Computed values

| Crystal | Space group | System | Method | V/N [Å3/atom] | lab value |
|---|---|---|---|---|---|
| O5 Ta2 | Cm | +1.6% uniaxial strain along [001] | PBE | 13.3 | unstrained O5 Ta2 (Pmmm): volume 12.73 Å³/atom (diffraction) |
| Au1 Ga1 S1 Se1 | P3m1 | - | LDA | 22.6 | - |
| C1 Mn3 Sn1 | Pm3̄m | -2.4% biaxial strain in the (111) plane | MACE-MPA-0 (machine-learned potential) | 12.0 | - |
| C1 Ge1 Nb1 Sn1 | Pmm2 | - | r2SCAN | 19.7 | - |
| Co | Fm3̄m | - | r2SCAN | 10.9 | volume 11.13 Å³/atom (291 K, diffraction) |
| ordered ZnSe₀.₅Te₀.₅ | P2 | +2.4% biaxial strain in the (100) plane | MACE-MPA-0 (machine-learned potential) | 24.6 | - |
| ordered Zr₀.₂₅Ti₀.₇₅O₂ | P1 | - | LDA | 11.7 | - |
| ordered InP₀.₇₅As₀.₂₅ | Cm | +1.5% biaxial strain in the (001) plane | PBEsol | 26.5 | - |
| K2 Nb1 O6 Ta1 | R3m | - | SevenNet-0 (machine-learned potential) | 13.4 | - |
| Ba2 O6 Sn1 Ti1 | Fm3̄m | - | RPBE | 14.3 | - |
| In1 Li1 Te2 | P3m1 | +1.5% biaxial strain in the (0001) plane | LAK | 35.6 | - |
| Al1 O4 Sc1 Zn1 | R3m | - | MACE-MPA-0 (machine-learned potential) | 11.1 | - |
| Al1 Ga1 La2 O6 | I4/m | - | PBEsol | 11.2 | - |
| Ba1 Ga1 Ge1 H1 | P3m1 | - | r2SCAN | 21.5 | - |
| Li3 Zn1 | Fm3̄m | - | SCAN | 16.2 | - |
| Co3 Pd2 | C2/m | - | PBEsol | 12.2 | - |
| ordered Hg₀.₅Zn₀.₅S | Cm | -3% uniaxial strain along [010] | Stillinger-Weber (force field) | 22.2 | - |
| In1 Mg10 Tl1 | C2 | - | PBEsol | 22.6 | - |
| As1 Ga1 In1 Sb1 | Pmm2 | - | LDA | 28.0 | - |
| I2 N2 Sr2 Ti1 | I4/mmm | - | PBEsol | 22.8 | - |
| HoFe4In6 | I-42m | - | PBE | 20.6 | - |
| Mo1 S4 V1 | P3̄m1 | +1% uniaxial strain along [1-100] | PBE+D3(BJ) | 17.0 | - |
| BeSnO2 | I-42d | - | PBEsol | 11.3 | - |
| Hf1 Ni1 Si4 Ti2 | Pm | +0.75% biaxial strain in the (100) plane | r2SCAN | 15.3 | - |